First-principles data

formula  symmetry  case  method  remark  result  observed
MoCrC₂  R3̄m, rhombohedral  +2% biaxial strain in the (0001) plane  DFT (LDA)  -  average DOS within approximately ±0.2 eV of the Fermi level 0.625 states/eV per atom; average band velocity magnitude at E_F 3.379 10⁵ m/s; spin polarization near the Fermi level 24.32 %; maximum site-projected spin moment 1.552 μB  -
Ba2AsNbO6  P4/mmm  -  DFT-PBE  -  average DOS within approximately ±0.2 eV of the Fermi level 0.063 states/eV per atom  -
WMoS4  -  sheet, +1.5% biaxial strain in its plane  rev-vdW-DF2  -  ionization energy 5.9 eV  -
Mo4Se7S  -  sheet  HSE06@PBE  doubtful  ionization energy 5.4 eV  -
Cu₃K₃As₂  R3̄m, rhombohedral  +1.5% biaxial strain in the (0001) plane  DFT-r2SCAN  -  atomic volume 25 A^3/atom  -
delta-GaSe  P6₃mc, hexagonal  +1% uniaxial strain along [11-20]  DFT-r2SCAN  -  calculated minimum direct band gap 1.335 eV  GaSe (P63mc): band gap 2.3 eV (film, 3 layers, 77 K, scanning tunnelling spectroscopy)
Ti₂PbBaO₆  Pm, monoclinic  -  DFT-PBE  -  electron effective mass m* 0.82 m₀  -
TaSiC₂  R3m, rhombohedral  -  rVV10  -  average DOS within approximately ±0.2 eV of the Fermi level 0.386 states/eV per atom; average band velocity magnitude at E_F 3.668 10⁵ m/s  -
CeSrO₃  P3m1, trigonal  +1.6% biaxial strain in the (0001) plane  DFT-PBE  -  strain perpendicular to the (0001) plane -1.699 %  -
MnTlCs₂F₆  Fm3̄m, cubic  -  vdW-DF-C09  -  ΔE_f -2.8 eV atom⁻¹  -
alpha-NaAlO2  R-3m  -1% uniaxial strain along [1-100]  DFT-PBE  doubtful  harmonic mean of the directional hole effective masses 1.065 m₀  -
CrW₂O₉  P4/mmm, tetragonal  -  PET-OMat-S (machine-learned potential)  -  compression modulus 154 GPa  -
NbMoCN  P3m1  -  SevenNet-l3i5 (machine-learned potential)  without LO-TO splitting  highest-frequency Γ mode without LO–TO splitting 525 cm-1  -
TaAg₃Se₂Te₂  Cmm2, orthorhombic  -  DFT-PBEsol  -  ΔE_f -0.3 eV atom⁻¹  -
1T-PtSe₂  -  -  PBE+D3(BJ)  -  atomic volume 20 A^3/atom  volume 20.18 Å³/atom (diffraction)
V₂Ta Laves phase  Fd3̄m, cubic  -4.5% biaxial strain in the (001) plane  SevenNet-0 (machine-learned potential)  -  strain energy E_s 44.54 meV atom⁻¹; average in-plane stress (tensile positive) -10.65 GPa  -
PbSiC₂  P3m1, trigonal  -  GLLB-SC  -  calculated minimum direct band gap 0.444 eV  -
AgAlSTe  Pmm2, orthorhombic  -  DFT-HSE06  -  calculated minimum direct band gap 0.533 eV  -
ordered GaP₀.₈As₀.₂  R3m, rhombohedral  -  DFT-PBE  -  ΔE_f -0.4 eV atom⁻¹  -
CuIr  P6̄m2, hexagonal  -  DFT-PBE  without LO-TO splitting  highest-frequency Γ mode without LO–TO splitting 246 cm-1  -
C  Fd3̄m, cubic  -  DFT (LDA)  -  compression modulus 463 GPa  bulk modulus 446 GPa (diamond)
CdI2-type HfS₂  -  -  GW (G0W0 from LDA)  -  calculated minimum direct band gap 2.878 eV  -
GaAuRb₂H₆  Fm3̄m, cubic  -  DFT-PBE  -  average DOS within approximately ±0.2 eV of the Fermi level 0.146 states/eV per atom  -
NaTiNBr  R3m  -  optB86b-vdW  -  average band velocity magnitude at E_F 1.582 10⁵ m/s; maximum site-projected spin moment 0.806 μB  -